Computed values

| formula | symmetry | system | experiment | method | remark | result |
|---|---|---|---|---|---|---|
| orthorhombic La<sub>4</sub>O<sub>4</sub>TeS | Cmmm | under biaxial strain of -0.8% in the (100) plane | - | DFT-r2SCAN | - | static k value 35 |
| orthorhombic W<sub>2</sub>IrRh<sub>5</sub> | Amm2 | - | - | DFT-HSE06 | - | electronic DOS in a window of about ±0.4 eV centered on the Fermi energy 0.521 states/eV per atom; highest zone-center phonon frequency of the computed cell 253.9 cm^-1; E<sub>mix</sub> (ref. WIr<sub>3</sub> and WRh<sub>3</sub>, both P63/mmc) -4.265 meV per atom |
| tetragonal MgCuP | P4/nmm | - | - | DFT-r2SCAN | without LO-TO splitting | top zone-centre optical mode 346 cm^-1 |
| monoclinic SbTe<sub>5</sub> | P2/m | under biaxial strain of +3% in the (001) plane, other dimensions fixed | - | DFT-PBEsol | - | electronic DOS in a window of about ±0.2 eV centered on the Fermi energy 0.494 states/eV per atom; strain energy 14.18 meV per atom; direction-averaged in-plane stress σ<sub>ip</sub> (positive for tension) 2.270 GPa |
| triclinic I<sub>4</sub>BrCl | P1 | - | - | HSE06+D3(BJ) | - | calculated E<sub>gap</sub> 2.4 eV |
| CsCl-type H<sub>4</sub>NF | - | - | H4NF (P63mc): volume = 10.17 Å³/atom (diffraction) | DFT-r2SCAN | - | cell volume per atom 6 Å3/atom |
| sodium actinium lead sulfide (NaAcPb₂S₄) | I4/mmm | - | - | r2SCAN+rVV10 | - | cell volume per atom 26 Å3/atom |
| trigonal HfZrSe<sub>3</sub>Te | P3m1 | under biaxial strain of +1% in the (0001) plane | - | rVV10 | without LO-TO splitting | top zone-centre optical mode 232 cm^-1 |
| Ta3Cu2 | I4/mmm | - | - | HSEsol | - | calculated E<sub>gap</sub> 0.0 eV |
| monoclinic MgGeN<sub>2</sub> | Cm | - | MgGeN2 (Pna21): band gap = 4.28 eV (film, optical transmittance) | DFT-r2SCAN | - | calculated E<sub>gap</sub> 1.9 eV |
| zinc-blende MgSe | - | under biaxial strain of -2.25% in the (110) plane, other dimensions fixed | unstrained MgSe (zincblende, F-43m): band gap = 4.0 eV | DFT-PBEsol | - | calculated smallest direct gap 2.647 eV |
| Heusler Fe<sub>2</sub>GaV | - | under biaxial strain of -2.25% in the (001) plane, other dimensions fixed | - | DFT-PBEsol | - | electronic DOS in a window of about ±0.2 eV centered on the Fermi energy 0.143 states/eV per atom; strain energy 21.72 meV per atom; direction-averaged in-plane stress σ<sub>ip</sub> (positive for tension) -14.51 GPa |
| Cd3ZnSe4 | I-42m | - | - | DFT-PBEsol | - | lowest zone-centre optic mode frequency (negative when imaginary) 44.65 cm^-1 |
| rhombohedral ScCl<sub>3</sub> | R-3 | - | volume = 26.11 Å³/atom (293 K, diffraction) | PET-OMAD-S+D3(BJ) (machine-learned potential) | - | cell volume per atom 24 Å3/atom |
| orthorhombic Mo<sub>3</sub>Ge<sub>4</sub>Si<sub>2</sub> | C222 | - | - | PET-MAD-S 1.6 (machine-learned potential) | without LO-TO splitting | top zone-centre optical mode 373 cm^-1 |
| cubic MgNbIrZn | F-43m | - | - | DFT-HSE06 | without LO-TO splitting | top zone-centre optical mode 311 cm^-1 |
| orthorhombic TaTiAu<sub>8</sub> | Cmmm | - | - | DFT-PBEsol | - | electronic DOS in a window of about ±0.2 eV centered on the Fermi energy 0.528 states/eV per atom; polycrystalline shear modulus in the Voigt-Reuss-Hill approximation 41.56 GPa; Young's modulus (Voigt–Reuss–Hill average) 115.6 GPa; Poisson's ratio (Hill) 0.391; longitudinal sound velocity v<sub>l</sub> (polycrystalline) 3.613 km/s; aggregate shear-wave velocity V<sub>S</sub> 1.530 km/s |
| monoclinic RbBiCl<sub>3</sub>F | Cm | - | - | DFT-PBEsol | - | polycrystalline shear modulus in the Voigt-Reuss-Hill approximation 9.84 GPa; Young's modulus (Voigt–Reuss–Hill average) 24.46 GPa; Poisson's ratio (Hill) 0.243; longitudinal sound velocity v<sub>l</sub> (polycrystalline) 2.713 km/s; aggregate shear-wave velocity V<sub>S</sub> 1.581 km/s |
| orthorhombic Ba<sub>3</sub>Ti<sub>2</sub>O<sub>7</sub> | Fmm2 | at 2.5 gigapascals | - | DFT-r2SCAN | without LO-TO splitting | top zone-centre optical mode 626 cm^-1 |
| orthorhombic Ti<sub>3</sub>Ir<sub>2</sub>ZnGa<sub>2</sub>Al | Amm2 | - | - | DFT-PBEsol | - | cell volume per atom 15 Å3/atom |
| triclinic As<sub>3</sub>PO<sub>4</sub>F<sub>4</sub> | P1 | - | - | rVV10 | - | highest zone-center phonon frequency of the computed cell 812.6 cm^-1; E<sub>mix</sub> (ref. AsOF and POF, both Cc) -1.431 meV per atom |
| tetragonal W<sub>2</sub>GaP | P4mm | - | - | PET-OMAD-S (machine-learned potential) | - | lowest zone-centre optic mode frequency (negative when imaginary) 134.2 cm^-1 |
| orthorhombic Lu<sub>2</sub>B<sub>3</sub>C | Imm2 | - | - | DFT-HSE06 | - | electronic DOS in a window of about ±0.2 eV centered on the Fermi energy 0.176 states/eV per atom |
| ZrTaNb2N4 | Pmm2 | - | - | DFT-PBEsol | - | E<sub>f</sub> -1.4 eV per atom |